C10H14N2O8P2Zn2 (P21/c): calculated and measured properties

Volume: calculated: r²SCAN+rVV10 10.2 Å³/atom | measured: 10.66 Å³/atom (293 K, diffraction)